Simulation summary

Calculations on NaClO3 [R3] with DFT (r2SCAN) yield a cell volume per atom of 14.3 Å^3/atom. As measured, NaClO3 (P21/c) has a volume of 14.67 Å³/atom (diffraction).
With DFT (r2SCAN), we obtain for NaCaSb [P6$_{3}$/mmc, no. 194] a total magnetic moment per atom of 0.00 μB per atom.
Calculations on cesium hexachlororhenate (Cs$_{2}$ReCl$_{6}$) [Fm$\bar{3}$m, no. 225] with r2SCAN+rVV10 yield a calculated band gap E$_{g}$ of 1.86 eV.
Calculations on LiYO2 [R-3m] with DFT (r2SCAN) yield a calculated direct band gap of 5.50 eV.
With r2SCAN+D4, we obtain for CdAlS$_{2}$ [C2/m, no. 12] an E$_{form}$ of -0.94 eV per atom.
With DFT (r2SCAN), we obtain for Y$_{4}$PtTe$_{3}$ [Pm$\bar{3}$m, no. 221] a spectral width of the hyperbolic region of 0.00 eV, a CIELAB chroma of 29, a CIELAB lightness of 52, a color coordinate a* of 14, a CIELAB yellow-blue coordinate b* of -26 and a minimum principal-axis plasma energy ħω_p,min of 3.35 eV.
With DFT (r2SCAN), we obtain for Cs$_{2}$BaF$_{4}$ [I$\bar{4}$2d, no. 122] (remark: without LO-TO splitting) a highest-frequency Γ mode without LO–TO splitting of 273 1/cm.
Calculations on zinc tungstate (ZnWO$_{4}$) [P2/c, no. 13] with DFT (r2SCAN) yield a calculated band gap E$_{g}$ of 3.29 eV.
Calculations on Sr$_{3}$Cu$_{2}$Be$_{2}$As$_{4}$ [P$\bar{3}$m1, no. 164] with DFT (r2SCAN) yield a total magnetic moment per atom of 0.00 μB per atom.
With r2SCAN+rVV10, we obtain for Li$_{4}$Ge$_{3}$Te$_{6}$ [C2, no. 5] a static relative permittivity of 39.9.
Calculations on Pt$_{6}$ZnGa$_{8}$Ge$_{3}$ [P$\bar{4}$m2, no. 115] with r2SCAN, for the best-conducting or the mean polarisation (remark: above a zero of ε1 at 6.03 eV that is too damped to count) yield a lowest plasmon energy for the most conductive or the average polarisation of 17.14 eV.
Calculations on LaNi4In [Cmmm] with DFT (r2SCAN) yield a cell volume per atom of 15.8 Å^3/atom.
Calculations on CsCu$_{3}$Te$_{2}$ [C2/m, no. 12] with DFT (r2SCAN) yield a ρ$_{calc}$ of 6.21 g cm⁻³, an energy above the lowest-energy combination of other phases of 26 meV per atom and a cohesion energy of 3.23 eV per atom.
With DFT (r2SCAN), we obtain for Nb$_{5}$Te$_{4}$ [I4/m, no. 87] an avg. imaginary dielectric constant from band-to-band transitions (800–2500 nm) of 35.7, a spectrally averaged (700–1350 nm) volume-normalised absorption of a small nanosphere in water of 6.5 μm² per μm³ and a spectrally averaged (400–700 nm) volume-normalised absorption of a small nanosphere in water of 15.2 μm² per μm³.
Calculations on chalcopyrite BeGeAs$_{2}$ with hybrid DFT (HSE06) yield a calculated band gap E$_{g}$ of 1.28 eV.
With r2SCAN+rVV10, we obtain for α-manganese monosulfide a maximum magnetic moment on an individual atom of 4.28 Bohr magnetons, a net magnetization of 0.00 T and an energy change from FM to the most stable non-FM ordering of -123 meV per magnetic atom. As measured, it has an ordered moment of 5 μB (α, for Mn, 4.2 K).
Calculations on SrCaBeN$_{2}$ [P4/mmm, no. 123] with r2SCAN with independent particles and HSE06's gap, where absorption reaches 1 per μm yield a photon energy at which the absorption coefficient reaches 1 μm⁻¹ of 2.68 eV.
With DFT (r2SCAN), we obtain for PbZn(BO$_{3}$)$_{2}$ [R$\bar{3}$, no. 148] an average electron effective mass of 0.63 m₀.
Calculations on HgBeGeSe$_{4}$ [I$\bar{4}$, no. 82] with r2SCAN+rVV10 yield a total magnetic moment per atom of 0.00 μB per atom.
With r2SCAN+rVV10, averaged at 300 K, we obtain for CsCu$_{2}$Cl$_{3}$ [Cmcm, no. 63] an average effective mass of holes of 16.65 m₀.
With r2SCAN+rVV10, we obtain for Na$_{3}$AlP$_{2}$ [Ibam, no. 72] an E$_{form}$ of -0.64 eV per atom.
With r2SCAN+rVV10, we obtain for Sb$_{2}$SiS$_{3}$F$_{4}$ [R3, no. 146] a total magnetic moment per atom of 0.00 μB per atom.
With r2SCAN+rVV10, we obtain for PtBe$_{12}$ [I4/mmm, no. 139] a spin polarization P of the electric current (P < 0 for minority spin) of 0.0 %, a square root of the Fermi-surface average of v_F² of 6.75 10⁵ m/s, a lowest Drude plasma frequency in any crystal direction of 3.67 eV, a ρλ product of 19.7 10⁻¹⁶ Ω m², a resistivity times electron mean free path along the axis where the product is smallest of 13.4 10⁻¹⁶ Ω m² and a product of bulk resistivity and mean free path along the least favourable axis of 25.8 10⁻¹⁶ Ω m².
Calculations on Sc$_{2}$TcCu [Fm$\bar{3}$m, no. 225] with phonons alone in r2SCAN, at 300 K yield an electron mean free path at 300 K of 12.6 nm.
Calculations on InNb$_{2}$O$_{5}$ [Cmmm, no. 65] with DFT (r2SCAN) yield an E$_{form}$ of -2.37 eV per atom.
Calculations on Mg$_{2}$NbN$_{3}$ [Cm, no. 8] with hybrid DFT (HSE06) yield a calculated direct band gap of 2.88 eV.
With r2SCAN+rVV10, averaged at 300 K, we obtain for RhSeCl [C2/m, no. 12] an average effective mass of holes of 1.45 m₀.
Calculations on ZrCuGe [P63/mmc] with DFT (r2SCAN) yield a cell volume per atom of 16.3 Å^3/atom.
With DD-r2SCANH with spin-orbit coupling, we obtain for Li2CuAs [F-43m] a calculated band gap E$_{g}$ of 1.37 eV.
Calculations on caesium zirconate (Cs$_{2}$ZrO$_{3}$) [Cmcm, no. 63] with r2SCAN+rVV10 yield a calculated band gap E$_{g}$ of 4.41 eV.
With DFT (r2SCAN), we obtain for Nd3Dy(BO3)4 [Pm] a cell volume per atom of 11.5 Å^3/atom.
With r2SCAN+rVV10, we obtain for Rb$_{4}$Hg$_{3}$Sn$_{3}$F$_{18}$ [P$\bar{3}$, no. 147] a calculated Kane energy at the minimum direct band gap of 2.36 eV.